optB88-vdW predicts that substitutional lead on the tantalum site in rhombohedral C₂ScTa [R-3m] (1 in 7) (remark: doubtful: it includes the strain energy of another functional's geometry) has a substitution energy E_sub of 8.2 eV.
optB88-vdW gives a (11-20)-oriented surface of trigonal AsGa₃PSb [P3m1] (6.1 Å film) (remark: doubtful: it includes the strain energy of another functional's geometry) a surface energy per unit area of 0.7 J/m².
GGA-PBE predicts that rhombohedral C₄Ti₃W [R-3m] has a density of electronic states g(E) within roughly 0.4 eV on either side of the Fermi level of 0.287 states/eV per atom.
PET-MAD-S 1.6 (machine-learned potential) predicts that zinc-blende GaSb [F-43m] has an enthalpy of formation of -0.2 eV per atom. As measured, it has a formation enthalpy of -43.9 kJ/mol (298 K).
LDA predicts that a (110) film of GaBi (about 9 Å thick, with As for the outermost Bi) has an ionization energy of 4.8 eV.
GGA-PBEsol gives a (010)-oriented surface of orthorhombic CHfK₄S₆ [Imm2] (17.0 Å film) a conduction band minimum below the vacuum level of 3.0 eV.
PBE+D3(BJ) gives a sheet of ZrSnS2Se2 [Pm] (1 layer) a cleavage energy of 0.4 J/m².
GGA-PBE gives neutral antisite antimony on the platinum sublattice in geversite (PtSb₂) (24-atom cell, Sb-rich) (remark: doubtful: it includes the strain energy of another functional's geometry) a ΔEf of 2.0 eV.
HSE gives Se substituting for S in SnS2 [I41/amd] (1 in 16) a calculated maximum gap around the Fermi energy of 1.819 eV and a calculated E_LUMO − E_HOMO of 1.819 eV. In experiments on undoped SnS2 (P-3m1), the band gap is 2.17 eV.
LDA predicts that substitutional nitrogen on the oxygen site (site 5 of 7) in rhombohedral Cd₂O₇Zn₅ [R3m] (14.3% N) (remark: doubtful) has a total spin magnetic moment of the cell of 0.335 Bohr magnetons and a largest atomic spin magnetic moment of 0.172 Bohr magnetons.
HSE06@PBE gives a (110)-oriented surface of rock-salt PbSe (8.6 Å film) a calculated band gap of 1.7 eV. In experiments on bulk PbSe (cubic, Fm-3m), the band gap is 0.27 eV (300 K).
r²SCAN+rVV10 predicts that monoclinic ordered Hf₀.₅Ti₀.₅O₂ [C2] has a calculated smallest direct gap of 3.306 eV.
GGA-PBE gives monoclinic HfO₈TiV₂ [Pm] a magnetic moment of 0.2 μB/atom.
r²SCAN+rVV10 gives a nanosheet of monoclinic MoPdS₆Ti [Cm] (2 layers) a density of electronic states g(E) within roughly 0.2 eV on either side of the Fermi level of 0.201 states/eV per atom.
r²SCAN gives the (100) surface of GeSi5 [I-4m2] (7.7 Å film, hydrogen-capped) (remark: doubtful: it includes the strain energy of another functional's geometry) an E_surf with the bulk solid and H₂ molecules as reference states of 0.185 J/m².
GGA-PBE gives zinc-blende GaP an enthalpy of formation of -0.4 eV per atom. Measurements on it find a formation enthalpy of -102 kJ/mol (cubic).
GGA-PBEsol predicts that a neutral Cu vacancy in θ-CuGa2 [P4/mmm] (24-atom cell) has a density of electronic states g(E) within roughly 0.4 eV on either side of the Fermi level of 0.292 states/eV per atom.
HSE06@PBE predicts that a nanosheet of monoclinic Ge₂SSe₃Sn₂ [Pm] (2 layers) has a calculated band gap of 1.2 eV.
r²SCAN predicts that a neutral vacancy on the oxygen sublattice (site 2 of 4) in orthorhombic CdMg₂O₄Zn [Pmm2] (32-atom cell) has a mean outward relaxation of the nearest neighbours around the defect of -0.020 angstrom and a maximum displacement of a host atom from its unrelaxed position of 0.356 angstrom.
GGA-PBE gives a neutral vacancy on the oxygen sublattice (next to 4 Y) in O₇Ru₂Y₂ pyrochlore (44-atom cell, from the pure elements) (remark: doubtful: it includes the strain energy of another functional's geometry) a ΔEf of 5.5 eV.
GGA-PBEsol gives a neutral vacancy on the oxygen sublattice (site 2 of 3) in tetragonal MgNbO₆Ta [P4₂nm] (36-atom cell) (remark: doubtful: the moment doesn't fit the electron count, so bands are partly filled on this k-mesh) a total spin magnetic moment of the cell of 0.744 Bohr magnetons and a largest atomic spin magnetic moment of 0.153 Bohr magnetons.
r²SCAN gives a neutral vacancy on the indium sublattice (site 4 of 4) in triclinic As₃Ga₂In₄P₃ [P1] (24-atom cell) (remark: doubtful: the moment doesn't fit the electron count, so bands are partly filled on this k-mesh) a calculated E_LUMO − E_HOMO of 0.000 eV.
GGA-PBE predicts that a (100)-oriented surface of tetragonal Cu₂LiP₂ [I4/mmm] (5.8 Å film) has a work function Φ of 4.1 eV.
PBE+D3(BJ) predicts that trigonal Te [P3121] has a unit cell dimension a of 4.374 angstrom and a c-axis length of 5.936 angstrom. In the lab, Te (P3121) shows a = 4.46 Å (trigonal).
LDA (VWN) gives a nanosheet of orthorhombic BrIn [Cmcm] (3 layers) a calculated band gap of 1.2 eV. In experiments on BrIn (Cmcm), the band gap is 2.13 eV (an indirect exciton gap, at 2 K, by wavelength-modulated absorption, on a single crystal).
MACE-MPA-0 (machine-learned potential) predicts that rhombohedral ordered Sc₀.₅In₀.₅N [R-3m] has an elastic stiffness constant C44 of 77.28 GPa.
HSEsol gives tetragonal ordered InSb₀.₅As₀.₅ [P-4m2] (remark: doubtful: it includes the strain energy of another functional's geometry) an alloy formation enthalpy from the F-43m parent compounds InAs and InSb of 23.72 meV per atom.
LDA gives a (0001)-oriented surface of rhombohedral AgCu₃O₂ [R-3m] (9.4 Å film) (remark: doubtful: it includes the strain energy of another functional's geometry) a surface energy per unit area of 0.5 J/m².
GGA-PBE predicts that a (110) slab of GaLi₂PTe (about 10 Å thick (on the ordered crystal's own axes), with Cu for the outermost Li) (remark: doubtful) has a density of electronic states g(E) within roughly 0.2 eV on either side of the Fermi level of 0.382 states/eV per atom.
RPBE predicts that a (001)-oriented surface of rock-salt NTi (6.4 Å film) has a density of electronic states g(E) within roughly 0.2 eV on either side of the Fermi level of 0.396 states/eV per atom.
PBE0@PBE predicts that a (11-20)-oriented surface of rhombohedral ordered CdS₀.₅Te₀.₅ [R3m] (4.4 Å film) has an ionization energy of 6.6 eV.
GGA-PBEsol gives a (11-20)-oriented surface of 2H-CSi (12.3 Å film, hydrogen-capped) an E_surf with the bulk solid and H₂ molecules as reference states of 0.015 J/m².